Calculated properties

| crystal | symmetry | system | theory | remark | highest phonon wavenumber at q = 0 (without LO–TO splitting) [cm-1] | experiment |
|---|---|---|---|---|---|---|
| BaCaHf2O6 | #25 | - | MACE-MPA-0 (machine-learned potential) | without LO-TO splitting | 773 | - |
| Pb3ZnTe4 | Cmmm | - | PET-MAD-S 1.6 (machine-learned potential) | without LO-TO splitting | 123 | - |
| WMoS2Se2 | #187 | - | PBEsol+D3(BJ)-ATM | without LO-TO splitting | 432 | - |
| ordered Cd0.5Zn0.5S | #115 | uniaxial [100] strain of -1.5% | MACE-MPA-0 (machine-learned potential) | without LO-TO splitting | 292 | - |
| Al5InAs6 | #157 | - | PBEsol | without LO-TO splitting | 357 | - |
| ordered Cd0.5Zn0.5Te | #160 | biaxially strained by +2% in the (0001) plane, cell otherwise fixed | LDA | without LO-TO splitting | 176 | - |
| Sr2RuTaO6 | #123 | - | MACE-MPA-0 (machine-learned potential) | without LO-TO splitting | 657 | - |
| ReSSe | #164 | - | PBE+D3(BJ) | without LO-TO splitting | 377 | - |
| GeS | R3m | -3% biaxial strain in the (0001) plane | rev-vdW-DF2 | without LO-TO splitting | 235 | - |
| lithium metagallate | #123 | uniaxial [001] strain of -0.8% | LDA | without LO-TO splitting | 721 | - |
| Pt2Mg3 | #194 | - | PET-OMAD-S (machine-learned potential) | without LO-TO splitting | 276 | - |
| rutile-type magnesium difluoride | - | - | r2SCAN | without LO-TO splitting | 518 | highest zone-centre phonon = 515 cm⁻¹ (polarized Raman scattering at room temperature) |
| lithium aluminum diselenide | #160 | - | PBEsol | without LO-TO splitting | 463 | - |
| In6N5P | Cm | - | SevenNet-0 (machine-learned potential) | without LO-TO splitting | 471 | - |
| fluorite-type plumbous fluoride | - | - | PBE | without LO-TO splitting | 236 | highest zone-centre phonon = 257 cm⁻¹ (300 K, Raman scattering) |
| elemental selenium | #152 | - | PBE+D3 | without LO-TO splitting | 206 | highest zone-centre phonon = 237 cm⁻¹ (trigonal, A1 Raman) |
| SrSn2As2 | #166 | - | MACE-MPA-0 (machine-learned potential) | without LO-TO splitting | 176 | - |
| Ca2AuAs | Fm-3m | - | PBEsol | without LO-TO splitting | 195 | - |
| GeSi11 | #146 | - | PET-OMat-S (machine-learned potential) | without LO-TO splitting | 500 | - |
| Cd2SSe | P3m1 | +1.5% biaxial strain in the (11-20) plane | Stillinger-Weber (force field) | without LO-TO splitting | 358 | - |
| SC16 gallium monoarsenide | - | 4 GPa | revPBE | doubtful; without LO-TO splitting | 255 | GaAs (F-43m) at ambient pressure: highest zone-centre phonon = 269 cm⁻¹ (far-infrared ellipsometry) |
| α-potassium tetrahydridoborate | #216 | uniaxial strain ∥ [110]: +2%, transverse dimensions constant | PBE | without LO-TO splitting | 2342 | unstrained KBH4 (rock salt type, face-centred cubic, Fm-3m): highest zone-centre phonon = 2305 cm⁻¹ (powder, Raman spectroscopy) |
| Pb3NSb | #221 | - | MACE-MPA-0 (machine-learned potential) | without LO-TO splitting | 66 | - |
| Fe7PtPd6 | P4/mmm | - | SevenNet-l3i5 (machine-learned potential) | without LO-TO splitting | 326 | - |